Simulation summary

We ran DFT (r2SCAN) on the v<sub>As</sub><sup>0</sup> defect (next to 4 Sc and 2 Ti) in tetragonal As5 Sc4 Ti1 [No. 87] (40-atom cell, chemical potentials of the pure elements) and found that its E<sub>form</sub> is 3.23 eV.

We ran DFT (r2SCAN) on the Sb<sub>i</sub><sup>0</sup> defect in tetragonal Ca8 P1 Sb5 [No. 82] (28-atom cell, chemical potentials of the pure elements) and found that its E<sub>form</sub> is 0.40 eV.

We ran DFT-LDA on the (11-20) facet of hcp Ni [No. 194] (d<sub>slab</sub> = 6.1 Å) and found that its electronic density of states near the Fermi level (within about 0.2 eV) is 1.899 states/eV per atom, its spin polarization P close to the Fermi level is -78.93 % and its max. atomic spin moment m<sub>s</sub> is 0.711 μB.

We ran r2SCAN+SOC on monoclinic Cl5 In1 La4 [No. 12] and found that its electronic density of states near the Fermi level (within about 0.4 eV) is 0.518 states/eV per atom.

We ran DFT (PBEsol) on the H<sub>i</sub><sup>0</sup> defect in monoclinic Co5 Fe2 Ni5 [No. 12] (36-atom cell, chemical potentials of the pure elements) and found that its E<sub>form</sub> is -0.05 eV.

When the (11-20) facet of trigonal Ge2 O6 Zr1 [No. 162] (d<sub>slab</sub> = 9.8 Å) is calculated with DFT (PBEsol), the surface energy per unit area is 1.27 J/m2.

We ran r2SCAN+D3(BJ) on monoclinic Pt3 S5 Se5 Ti2 [No. 8] and found that its heat of formation is -0.84 eV/atom.

When vanadium substituting for titanium in trigonal Mo1 S1 Te3 Ti1 [No. 156] (sublattice concentration 1/4) is calculated with hybrid DFT (HSE06), the calculated energy separation between the highest filled and lowest empty states is 0.000 eV and the max. atomic spin moment m<sub>s</sub> is 1.501 μB.

We ran DFT (r2SCAN) on the As<sub>Si</sub> defect (next to 4 Mo, 1 Si and 4 Ti) in monoclinic Mo3 Si4 Ti2 [No. 14] (sublattice concentration 1/16) and found that its electronic density of states near the Fermi level (within about 0.4 eV) is 0.668 states/eV per atom.

When Li substituting for Cd in Rb2SrCdAs2 [P-4m2] (1 in 4) is calculated with DFT (r2SCAN), the net spin magnetisation per cell is 1 μB and the max. atomic spin moment m<sub>s</sub> is 0.136 μB.

We ran hybrid DFT (HSE06) on Hf2Pt2AlSb [I-42d] and found that its calculated VBM–CBM gap is 1.36 eV.

We ran DFT (PBEsol) on the Sb<sub>Zn</sub> defect in hexagonal N1 Ti2 Zn1 [No. 194] (sublattice concentration 1/8) and found that its substitution energy is -1.34 eV.

When the Pd<sub>Zr</sub> defect in tetragonal S1 Zr1 [No. 129] (sublattice concentration 1/16) is calculated with DFT (r2SCAN) (remark: doubtful: the cells may differ in a second way, such as a distortion that only some of them made, so their differences needn't come from the stated change), the electronic density of states near the Fermi level (within about 0.4 eV) is 0.481 states/eV per atom.

When the (100) surface of Sr2CeO4 [Pbam] (12.1 Å film) is calculated with DFT (PBEsol), the surface energy per unit area is 1.12 J/m2.

When tetragonal Ag1 Au10 Sb2 Zn1 [No. 139] is calculated with DFT (PBEsol), the volume is 18.9 Å3/atom.

When orthorhombic Co6 Fe1 Mn5 [No. 65] is calculated with MEAM (force field), the polycrystalline shear modulus in the Voigt-Reuss-Hill approximation is 41.08 GPa, the Young's modulus (Voigt–Reuss–Hill average) is 114.7 GPa, the Voigt-Reuss-Hill Poisson ratio ν<sub>VRH</sub> is 0.396, the longitudinal wave speed c<sub>L</sub> in a polycrystal is 5.352 km/s, the isotropic aggregate V<sub>S</sub> is 2.225 km/s and the θ<sub>D</sub> from the mean sound velocity is 332.9 K.

We ran DFT (r2SCAN) on the (110) facet of tetragonal Au1 Pd1 Ti1 [No. 107] (d<sub>slab</sub> = 9.4 Å) and found that its average distance from each atom to its closest neighbor is 2.639 angstrom, its extent of the slab's atomic coordinates along the surface normal is 7.172 angstrom and its shortest interatomic distance is 2.555 angstrom.

We ran DFT (PBEsol) on orthorhombic Ag2 Ca1 Ge1 S4 [No. 23] (remark: without LO-TO splitting) and found that its top zone-centre optical mode is 382 cm⁻¹.

We ran DFT (PBEsol) on CsAcTe2 [R-3m] and found that its C<sub>13</sub> is 17.40 GPa, its C<sub>33</sub> is 39.85 GPa, its C<sub>44</sub> is 16.07 GPa, its Voigt-Reuss-Hill Poisson ratio ν<sub>VRH</sub> is 0.273, its longitudinal wave speed c<sub>L</sub> in a polycrystal is 2.735 km/s and its isotropic aggregate V<sub>S</sub> is 1.529 km/s.

We ran HISS on the (101) facet of tetragonal Br2 Cl4 Pt1 Tl2 [No. 139] (d<sub>slab</sub> = 11.4 Å) (remark: doubtful: it includes the strain energy of another functional's geometry) and found that its surface energy per unit area is 0.05 J/m2.

We ran DFT (PBEsol) on a (10-10) slab of As2 Ga1 Y6 (slab thickness of about 14 Å, indexed in the ordered cell, Y atoms nearest the surface replaced with La) and found that its average distance from each atom to its closest neighbor is 2.904 angstrom, its height difference Δz between the highest and lowest atoms is 12.32 angstrom and its separation between a replacement atom and the closest atom in the rest of the thin film is 2.958 angstrom.

When the v<sub>Si</sub><sup>0</sup> defect (site 3 of 8) in monoclinic Ni1 Si8 Ti5 Zr2 [No. 6] (32-atom cell, chemical potentials of the pure elements) is calculated with DFT (PBEsol), the E<sub>form</sub> is 1.93 eV.

We ran DFT-LDA on the Sc<sub>i</sub><sup>0</sup> defect in monoclinic N2 Sc1 Y1 [No. 12] (32-atom cell, chemical potentials of the pure elements) (remark: doubtful: it includes the strain energy of another functional's geometry) and found that its E<sub>form</sub> is 3.48 eV.

We ran MS-PBEl on the Rh<sub>Co</sub> defect (11-fold site) in rhombohedral Co3 Ge2 Zn2 [No. 166] (sublattice concentration 1/12) (remark: doubtful: it includes the strain energy of another functional's geometry) and found that its substitution energy is -0.60 eV.

When the v<sub>Au</sub><sup>0</sup> defect in triclinic Au1 F5 Mg1 [No. 2] (28-atom supercell) is calculated with DSH (remark: doubtful), the calculated largest energy gap near the Fermi level is 5.882 eV.

We ran hybrid DFT (HSE06) on the v<sub>Zn</sub><sup>0</sup> defect in cubic La1 Sc1 Zn4 [No. 216] (24-atom supercell) and found that its electronic density of states near the Fermi level (within about 0.4 eV) is 0.495 states/eV per atom.

Experimentally, Ni1 O4 W1 (P2/c) has a band gap of 2.97 eV (wolframite) and an ordered moment of 2.25 μB (single crystal, for Ni, single-crystal neutron diffraction). We ran HSEsol on monoclinic Ni1 O4 W1 [No. 13] (remark: not the ground state) and found that its calculated largest energy gap near the Fermi level is 3.345 eV, its calculated energy separation between the highest filled and lowest empty states is 3.345 eV and its max. atomic spin moment m<sub>s</sub> is 1.739 μB.

When the (010) facet of monoclinic Br1 Cs1 Hg1 I2 [No. 11] (d<sub>slab</sub> = 10.1 Å) is calculated with v2-sregTM, the electron affinity (EA) is 3.72 eV.

When tetragonal Au1 Si2 Sr1 Zn1 [No. 119] is calculated with hybrid DFT (HSE06), the calculated VBM–CBM gap is 0.00 eV.

When the (100) surface of SrSeO3 [P21/m] (16.9 Å film) is calculated with HSE12, the calculated minimum direct band gap is 5.633 eV.

When the v<sub>Ru</sub><sup>0</sup> defect in tetragonal Ge1 La2 Ru2 Si1 [No. 99] (24-atom supercell) is calculated with DFT (r2SCAN), the average displacement of first-nearest-neighbor atoms away from the defect site is -0.054 angstrom and the max. displacement of host atoms is 0.114 angstrom.

Experiment gives Ni2 O4 Si1 (Pnma) an ordered moment of 2.03 μB (for Ni, 2 K, neutron powder diffraction). We ran PBEsol+SOC on cubic Ni2 O4 Si1 [No. 227] and found that its max. atomic spin moment m<sub>s</sub> is 1.552 μB and its highest atom-resolved orbital moment m<sub>L</sub> in absolute value is 0.142 μB.